At the r2SCAN level, AgAlGeS₄ (space group I4̄, no. 82) shows a volume of 22.2 Å³ per atom. At the GFN1-xTB (tight binding) level, ordered InP₀.₅As₀.₂₅Sb₀.₂₅ (space group P3m1, no. 156) shows a volume of 28.7 Å³ per atom. According to PET-OMat-S (machine-learned potential), Ni4Sn5Ge3 (space group P-43m) (+1.6% uniaxial strain along [001]) has a volume of 19.0 Å³ per atom. According to HSE06, ordered Ge₁.₅Si₁.₅C (space group Pmm2, no. 25) (at a pressure of 1.5 GPa) has a volume of 15.6 Å³ per atom. According to HSE06, ordered AlP₀.₇₅As₀.₂₅ (space group R3̄m, no. 166) has a volume of 16.5 Å³ per atom. According to HISS, ordered CdS₀.₂₅Se₀.₇₅ (space group R3m, no. 160) (-2% isotropic strain within the (0001) plane) has a volume of 27.0 Å³ per atom. According to r2SCAN, Mo₃Pd (space group Pm3̄n, no. 223) has a volume of 15.4 Å³ per atom. At the PET-OMat-S (machine-learned potential) level, zinc titanium nitride (space group I4̄2d, no. 122) shows a volume of 12.3 Å³ per atom. At the PBEsol level, EuAgBi (space group P6₃mc, no. 186) shows a volume of 26.4 Å³ per atom. When EuAgBi (P63/mmc) is measured, the volume is 27.94 Å³/atom (diffraction). At the r2SCAN level, Ti₃Mo₅ (space group P4mm, no. 99) shows a volume of 15.9 Å³ per atom. According to LAK, TaRuFeZn (space group F-43m) (remark: doubtful) has a volume of 14.8 Å³ per atom. According to LDA, chalcopyrite magnesium germanium phosphide has a volume of 21.5 Å³ per atom. At the LDA level, CsLuTe₂ (space group R3̄m, no. 166) shows a volume of 35.1 Å³ per atom. According to SOGGA, barium disilicide (space group P6₃mc, no. 186) has a volume of 25.4 Å³ per atom. As measured, BaSi2 (P-3m1) has a volume of 25.20 Å³/atom (diffraction). According to r2SCAN, rocksalt silver bromide has a volume of 24.2 Å³ per atom. Experimentally, AgBr (Fm-3m) has a volume of 24.07 Å³/atom (diffraction). According to LDA, MgHfRh₄Zn₂ (space group P4/mmm, no. 123) has a volume of 14.0 Å³ per atom. According to N12-SX, SrYIr₄ (space group F4̄3m, no. 216) has a volume of 18.5 Å³ per atom. At the PBEsol level, MgCd₂S₃ (space group P3m1, no. 156) (-2% isotropic strain within the (0001) plane) shows a volume of 23.5 Å³ per atom. According to r2SCAN, GaCoF₆ (space group R3̄, no. 148) has a volume of 11.6 Å³ per atom. According to r²SCAN+SOC, ordered In₀.₂₅Ga₀.₇₅P₀.₇₅Sb₀.₂₅ (space group P3m1, no. 156) has a volume of 23.7 Å³ per atom. At the mBEEF level, VIrMn (space group P6₃/mmc, no. 194) shows a volume of 12.2 Å³ per atom. At the WC level, BaPtGaSn₂ (space group I4mm, no. 107) shows a volume of 25.0 Å³ per atom. At the CHGNet 0.3.0 (machine-learned potential) level, NbMoPd (space group P4/nmm) (+1% biaxial strain in the (001) plane) shows a volume of 16.6 Å³ per atom. At the r2SCAN level, SrCu₂Te₂ (space group I4/mmm, no. 139) shows a volume of 24.5 Å³ per atom.